First-principles data

We ran r2SCAN on LaPtSb in F-43m and found that its elastic constant C44 is 17.67 GPa, its Poisson's ratio (Hill average) is 0.364, its longitudinal speed of sound in a polycrystal is 3.700 km/s, its transverse speed of sound in a polycrystal is 1.709 km/s and its elastic Debye temperature is 192.0 K.
When BaMgCu2P2 in P-3m1 (+1% biaxial strain parallel to (11-20)) is calculated with PET-MAD-S 1.6 (machine-learned potential), the lowest optical phonon at the zone centre (negative if imaginary) is 82.82 cm⁻¹.
We ran PET-OMAD-S (machine-learned potential) on PbSnSe2 in P4/mmm (+0.8% biaxial strain parallel to (001)) and found that its volume is 27.8 Å³/atom.
We ran AM05 on B2 RuAl in Pm-3m and found that its density of states within about 0.4 eV of the Fermi level is 0.774 states/eV per atom.
We ran r2SCAN on ordered In0.4Al0.6As in Imm2 and found that its lattice constant a is 4.129 Å, its lattice constant b is 20.64 Å, its lattice constant c is 5.846 Å, its density is 4.567 g/cm³ and its mean distance to the nearest neighbour is 2.491 Å.
We ran PET-MAD-S 1.6 (machine-learned potential) on ordered Sn2.5Ge0.5Si2C in Cm (+2% biaxial strain parallel to (001)) and found that its energy relative to the unstrained cell is 8.408 meV/atom and its mean in-plane stress, positive in tension is 3.016 GPa.
We ran HSE06+BSE on cadmium cyanamide in R-3m (-0.8% biaxial strain parallel to (11-20)) and found that its binding energy of the lowest direct exciton is 0.411 eV and its refractive index at 589 nm with excitons is 2.132.
We ran PBEsol+DMFT on Ti3GaC in Pm-3m and found that its largest lasting moment of a d shell in the paramagnet is 0.129 μB, its largest instantaneous moment of a d shell is 1.598 μB and its mass enhancement of the quasiparticles is 1.204.
When Sc3CuO6 in P-1 (+3% biaxial strain parallel to (010)) is calculated with r2SCAN (remark: doubtful), the static dielectric constant is 20.9.
We ran HSE06 on CaIn2O4 in Cmcm (+1% biaxial strain in the (100) plane) and found that its calculated band gap is 3.13 eV. As measured, unstrained CaIn2O4 (orthorhombic, Pnma) has a band gap of 3.88 eV (powder, diffuse reflectance).
We ran PET-OMAD-S (machine-learned potential) on ZrPdSi in F-43m and found that its longitudinal speed of sound in a polycrystal is 5.540 km/s, its transverse speed of sound in a polycrystal is 2.792 km/s and its elastic Debye temperature is 353.8 K.
We ran r2SCAN on Ca6ZrSe8 in Fm-3m (-1.2% biaxial strain parallel to (111)) and found that its static dielectric constant is 12.2.
When NbBSe in R-3m is calculated with rVV10, the bulk modulus is 76 GPa.
When Föppl-structure lithium peroxide is calculated with r2SCAN+D3(BJ)-ATM, the volume is 7.8 Å³/atom. When LiO (P63/mmc) is measured, the volume is 8.47 Å³/atom (diffraction).
When AgGa2AsTe2 in I-4m2 is calculated with HSE06, the lattice constant a is 4.197 Å, the lattice constant c is 19.11 Å, the density is 5.698 g/cm³, the mean distance to the nearest neighbour is 2.593 Å and the mean distance from Ag to its 4 nearest neighbours is 2.777 Å.
When TiV3O6 in R3 is calculated with r2SCAN, the density is 4.840 g/cm³, the mean distance to the nearest neighbour is 1.963 Å, the lattice constant a is 5.013 Å, the lattice constant c is 14.03 Å, the mean distance from V to its 6 nearest neighbours is 2.038 Å and the mean distance from Ti to its 6 nearest neighbours is 2.004 Å.
We ran DD-r2SCANH on ordered In0.8Al0.2P in I-4 and found that its calculated band gap is 2.07 eV. When In0.8Al0.2P (P63mc) is measured, the band gap is 1.8 eV (nanostructure, 300 K, broad cathodoluminescence peak assigned to the shell).
We ran PBEsol on K2GeSeTe in P2_1/m and found that its hole mass (harmonic mean over directions) is 0.391 m_e, its shear modulus (Hill average) is 7.09 GPa, its Young's modulus (Hill average) is 18.53 GPa, its highest zone-centre vibration of the computed cell is 253.9 cm⁻¹, its Poisson's ratio (Hill average) is 0.306 and its longitudinal speed of sound in a polycrystal is 2.742 km/s.
When At2I in C2 is calculated with LDA (remark: doubtful), the hole mass (harmonic mean over directions) is 0.357 m_e.
When Na2CuAs in Cmcm is calculated with HSE06, the formation energy is -0.46 eV/atom.
We ran PET-OMat-S (machine-learned potential) on ordered RuNiGe0.5Si0.5 in P4mm (remark: without LO-TO splitting) and found that its highest zone-center phonon is 402 cm-1.
When HfNb3 in P4/mmm is calculated with r2SCAN, the resistivity times mean free path, ρλ (in the basal plane) is 4.838 10⁻¹⁶ Ω m² and the resistivity times mean free path, ρλ (along c) is 4.237 10⁻¹⁶ Ω m².
We ran PBEsol on AgPtCu in P4/nmm and found that its volume is 14.3 Å³/atom.
When Cd3Mg2Te5 in R3m is calculated with r2SCAN, the calculated smallest direct gap is 1.599 eV. In experiments on Cd0.6Mg0.4Te (alloy, F-43m), the band gap is 2.35 eV (film, 5 K).